* MgNiGe (space group Pnma): r²SCAN volume per atom 14.9 A^3/atom [experiment: volume = 15.25 Å³/atom (293 K, diffraction)]